Simulation summary

Crystal  Symmetry  Case  Functional  Remark  Result  experiment
MgCoIr3O8  P63mc  -  DFT-r2SCAN  -  net magnetization 0.15 Bohr magnetons per atom  -
Rh  -  -  GFN1-xTB (tight binding)  -  Hill-averaged shear modulus GH 87.73 GPa; VRH-averaged elastic modulus E 228.7 GPa; elastic stiffness constant C11 300.4 GPa; elastic stiffness constant C12 141.0 GPa; elastic stiffness constant C44 93.53 GPa; Poisson's ratio νH in the Hill approximation 0.304  shear modulus = 153 GPa, Young's modulus = 378.93 GPa (polycrystal, 298 K), C11 = 413 GPa (fcc, 300 K), C12 = 194 GPa (single crystal), C44 = 184 GPa (single crystal), Poisson's ratio = 0.258
rhombohedral ordered Sn0.2Ge0.2Si0.6  No. 160  -  DFT-PBE  -  density of states N(E) averaged over approximately EF ± 0.2 eV 0.038 states/eV per atom  -
Co6PdNi  Pm  -4.5% biaxial strain in the (001) plane  DFT-PBEsol  -  density of states N(E) averaged over approximately EF ± 0.2 eV 1.063 states/eV per atom; spin polarization near the Fermi level -69.35 %; maximum local spin moment 1.628 μ_B; average in-plane stress (tensile positive) -29.22 GPa  -
orthorhombic FeNiPdPt  No. 25  -  MACE-MPA-0 (machine-learned potential)  -  enthalpy of formation -0.13 eV per atom  -
monoclinic AlBr2Cl2Cu  No. 8  -  PBE+D3(BJ)  -  lattice parameter a 12.04 Å; lattice parameter b 3.578 Å; lattice constant c 6.550 Å; density ρ 3.828 g/cm3; mean distance to the closest neighbouring atom 2.402 Å; β (conventional cell) 98.96 deg  -
tetragonal KLaO6Sn2  No. 121  -2.25% biaxial strain in the (001) plane  PBEsol+D3  -  volume 13.0 Å³ per atom  -
AlB5N6  P-62m  -4.5% uniaxial strain along [1-100], other dimensions held  PBE+D3(BJ)  -  mh* (harmonic average over directions) 1.075 mₑ; E(ε) − E(0) 48.71 meV atom⁻¹; uniaxial stress σ (positive in tension) -37.62 GPa  -
rhombohedral BiKLi6O6  No. 166  -  DFT-PBE  -  conduction-band effective mass 0.50 mₑ  -
Cs3LuBr6  Fm-3m  -  DFT-PBEsol  -  enthalpy of formation -1.94 eV per atom  -
InTe  -  ultrathin sheet  DFT-PBEsol  -  electron affinity 3.84 eV  -
ZnCd3S4  Cm  +2% uniaxial strain along [001]  HSE06@PBE  -  calculated energy gap 2.24 eV  -
orthorhombic C3Ta2V  No. 71  -0.75% biaxial strain in the (100) plane  RPBE  -  density of states N(E) averaged over approximately EF ± 0.2 eV 0.409 states/eV per atom  -
HfTaN2  P-3m1  -  PET-OMat-S (machine-learned potential)  -  volume 11.5 Å³ per atom  -
rhombohedral ordered Mg3P0.5As1.5  No. 166  -  PET-MAD-S 1.6 (machine-learned potential)  -  enthalpy of formation -0.62 eV per atom  -
monoclinic BrClPt  No. 9  -  DFT (LDA)  -  mh* (harmonic average over directions) 0.975 mₑ; Hill-averaged shear modulus GH 11.97 GPa; VRH-averaged elastic modulus E 31.61 GPa; maximum phonon frequency at Γ (simulation cell) 316.6 cm⁻¹; Poisson's ratio νH in the Hill approximation 0.321  -
α-NaH2N  Fddd  +3% uniaxial strain along [001]  DFT-PBEsol  without LO-TO splitting  maximum zone-center phonon frequency (no LO-TO splitting) 3353 cm⁻¹  unstrained NaH2N (Fddd): highest zone-centre phonon = 3258 cm⁻¹ (powder, 295 K, Raman spectroscopy)
monoclinic ordered Y3Sc0.5Ga0.5N4  No. 12  -3% uniaxial strain along [010]  DFT-PBEsol  -  lattice parameter a 22.02 Å; lattice parameter b 3.247 Å; lattice constant c 5.920 Å; density ρ 6.000 g/cm3; mean distance to the closest neighbouring atom 2.303 Å; shortest N–X distance (X in the first shell) 2.185 Å  -
W2MoReS8  P-6m2  -  DFT-PBE  doubtful: it includes the strain energy of another functional's geometry  enthalpy of formation -0.71 eV per atom  -
GaAlCO  P3m1  +2.4% uniaxial strain along [0001]  DFT-PBEsol  without LO-TO splitting  maximum zone-center phonon frequency (no LO-TO splitting) 660 cm⁻¹  -
rutile (O2Ti)  -  -  DFT-PBEsol  -  mh* (harmonic average over directions) 2.898 mₑ; Hill-averaged shear modulus GH 112.1 GPa; VRH-averaged elastic modulus E 288.9 GPa; elastic stiffness constant C11 278.0 GPa; elastic stiffness constant C12 195.5 GPa  shear modulus = 115 GPa (rutile), Young's modulus = 283 GPa (rutile, ceramic), C11 = 271.43 GPa (rutile, single crystal, 298 K), C12 = 177.96 GPa (rutile, single crystal, 298 K); O2Ti (anatase, I41/amd): hole mass = 0.8 m_e (298 K)
ZrTaSi2  Pmmm  -  LAK  doubtful: it includes the strain energy of another functional's geometry  enthalpy of formation -0.26 eV per atom  -
monoclinic InN2Tl  No. 8  -  DFT-PBEsol  -  volume 16.3 Å³ per atom  -
monoclinic CSi4  No. 12  at 6 GPa  DFT-PBEsol  -  volume 15.3 Å³ per atom  -
hexagonal C3Ga3In  No. 187  -  PW91  -  density of states N(E) averaged over approximately EF ± 0.2 eV 0.284 states/eV per atom  -
monoclinic ordered BaHg0.5Zn0.5O2  No. 3  +3% biaxial strain in the (100) plane  MACE-MPA-0 (machine-learned potential)  -  volume 19.8 Å³ per atom  -
Sc2In3GaN6  P4mm  -  PET-OMAD-S (machine-learned potential)  -  volume 11.7 Å³ per atom  -
monoclinic Se  No. 12  -  PBE+D3(BJ)  -  volume 22.1 Å³ per atom  Se (P21/c): volume = 28.47 Å³/atom (173 K, diffraction)
trigonal PtRu2  No. 164  -  DFT-PBE  -  density of states N(E) averaged over approximately EF ± 0.2 eV 1.031 states/eV per atom; Fermi velocity averaged over the Fermi surface 5.209 10⁵ m/s  -
orthorhombic ordered Zr0.5Ti0.5O2  No. 18  -1% biaxial strain in the (010) plane  DFT-PBE  without LO-TO splitting  maximum zone-center phonon frequency (no LO-TO splitting) 772 cm⁻¹  unstrained Zr0.5Ti0.5O2 (zirconium titanate, Zr/Ti disordered, Pbcn): highest zone-centre phonon = 790 cm⁻¹ (powder, Raman spectroscopy)
alpha′-NaO5V2  -  at 12 GPa  PET-OMat-S (machine-learned potential)  -  volume 10.4 Å³ per atom  NaO5V2 (Pmmn) at ambient pressure: volume = 12.12 Å³/atom (diffraction)
monoclinic S3Zr  No. 11  -1% biaxial strain in the (001) plane  HSE06@PBE  -  calculated energy gap 1.99 eV  unstrained S3Zr (monoclinic, P21/m): optical gap = 2.17 eV (single crystal, optical transmission)